{"compound": "Ti2Co2Ga", "space_group": "P4/mbm", "method": "r2SCAN", "color coordinate L*": 80, "CIELAB a*": -1, "yellowness (b*)": 0.00, "metric chroma C*ab": 1}
{"compound": "Li4Cu3CrO8", "space_group": "R-3m", "method": "r2SCAN", "average volume per atom [A^3/atom]": 8.6}
{"compound": "Tl2CdBr3F", "space_group": "Immm", "method": "r2SCAN+rVV10", "mean atoms-in-molecules (AIM) charge on Tl [e]": 0.71, "mean atoms-in-molecules (AIM) charge on Cd [e]": 1.26, "mean atoms-in-molecules (AIM) charge on Br [e]": -0.64, "mean atoms-in-molecules (AIM) charge on F [e]": -0.78}
{"compound": "Sr2CaGa4", "space_group": "Immm", "method": "r2SCAN", "maximum ρλ over the transport axes [×10⁻¹⁶ Ω m²]": 50.0}
{"compound": "La₃Pt₅Si", "space_group": "Imma, no. 74", "method": "r2SCAN", "Pt–Si nearest-neighbor distance [angstrom]": 2.47, "La–Pt nearest-neighbor distance [angstrom]": 2.97}
{"compound": "RbCe₂Br₇", "space_group": "Cmmm, no. 65", "method": "r2SCAN+U", "formation energy from the elements [eV/atom]": -2.17}
{"compound": "SrLa₃Se₄", "space_group": "Cmmm, no. 65", "method": "r2SCAN+rVV10", "C11 [GPa]": 114, "C12 [GPa]": 17.4, "C13 [GPa]": 72.2, "C22 [GPa]": 170, "C23 [GPa]": 16.5, "C33 [GPa]": 114}
{"compound": "BaSrZn₄", "space_group": "Immm, no. 71", "method": "r2SCAN", "occupation n_5p per Ba atom": 6.0, "centre of gravity of the occupied Ba 5p states with respect to the Fermi energy [eV]": -13.85, "occupation n_3d per Zn atom": 10, "centre of gravity of the occupied Zn 3d states with respect to the Fermi energy [eV]": -7.36}
{"compound": "Li₄MnH₆", "space_group": "Im-3m, no. 229", "method": "r2SCAN", "average volume per atom [A^3/atom]": 9.1}
{"compound": "Ca₂ZnIn", "space_group": "Fm-3m, no. 225", "method": "r2SCAN", "Bader volume averaged over Ca sites [Å^3]": 15.5, "Bader volume averaged over Zn sites [Å^3]": 32.4, "Bader volume averaged over In sites [Å^3]": 42.7}
{"compound": "Ti2Ta5Nb5", "space_group": "C2/m", "method": "r2SCAN", "Drude plasma energy ħΩ_p [eV]": 3.76, "RMS Fermi velocity [×10⁵ m/s]": 2.60, "ρ0 × λ [×10⁻¹⁶ Ω m²]": 10.3, "ωp,min [eV]": 3.54, "largest principal value of ωp [eV]": 4.17, "resistivity × MFP along the best axis [×10⁻¹⁶ Ω m²]": 9.13}
{"compound": "Np₃O₈F₂", "space_group": "P-1, no. 2", "method": "HSE06", "calculated lowest direct bandgap [eV]": 3.38}
{"compound": "Y₈ZnP₃Te₄", "space_group": "R-3m, no. 166", "method": "r2SCAN+rVV10", "average volume per atom [A^3/atom]": 26.0}
{"compound": "CaAlSi", "space_group": "P6₃/mmc, no. 194", "method": "r2SCAN", "maximum ρλ over the transport axes [×10⁻¹⁶ Ω m²]": 37.7}
{"compound": "C₁₇H₁₅NS", "space_group": "P2₁, no. 4", "method": "r2SCAN+rVV10", "average volume per atom [A^3/atom]": 9.6}
{"compound": "CuZn₂Ga₈", "space_group": "P4/mmm, no. 123", "method": "r2SCAN", "Cu–Ga nearest-neighbor distance [angstrom]": 2.52, "minimum Ga–Ga interatomic distance [angstrom]": 2.82, "Zn–Ga nearest-neighbor distance [angstrom]": 2.83}
{"compound": "Rb₂CuBr₂Cl₂", "space_group": "Cmce, no. 64", "method": "r2SCAN+U+rVV10", "calculated lowest direct bandgap [eV]": 1.17, "experiment": "optical gap 1.88 eV (powder, called the band gap by the source)"}
{"compound": "Fr₂BeH₄", "space_group": "Pnma, no. 62", "method": "r2SCAN", "splitting of the top two valence bands [eV]": 0.00}
{"compound": "Li₄SrAs₂", "space_group": "R-3m, no. 166", "method": "HSE06", "calculated lowest direct bandgap [eV]": 2.12, "calculated band-gap energy (incl. SOC) [eV]": 1.39}
{"compound": "RbNa₂LiH₄", "space_group": "Cmcm, no. 63", "method": "r2SCAN", "electron density-of-states effective mass [m0]": 0.66, "effective density of states in the conduction band at 300 K [cm^-3]": 1.4e+19, "gap to the next-higher conduction band [eV]": 0.18, "mh* [m0]": 2.3, "hole DOS mass mdh [m0]": 4.6, "VB effective density of states at 300 K [cm^-3]": 2.4e+20}
{"compound": "InAsO₄", "space_group": "I4₁/amd, no. 141", "method": "r2SCAN", "band-gap shift per unit pressure [meV/GPa]": 56.9, "calculated volumetric deformation potential of the energy gap [eV]": -8.23, "calculated direct band gap deformation potential ∂Eg,dir/∂ln V [eV]": -8.03, "bulk modulus −V(∂P/∂V) [GPa]": 145}
{"compound": "BaLu2S4", "space_group": "Pnma", "method": "r2SCAN", "splitting of the top two valence bands [eV]": 0.03}
{"compound": "AgMn₄O₈", "space_group": "C2/m, no. 12", "method": "r2SCAN+U", "volume magnetization μ0M [T]": 0.91, "degree of spin polarisation at the Fermi energy [%]": 100}
{"compound": "InAm2SbO7", "space_group": "Imma", "method": "r2SCAN", "conduction-band effective mass [m0]": 6.80}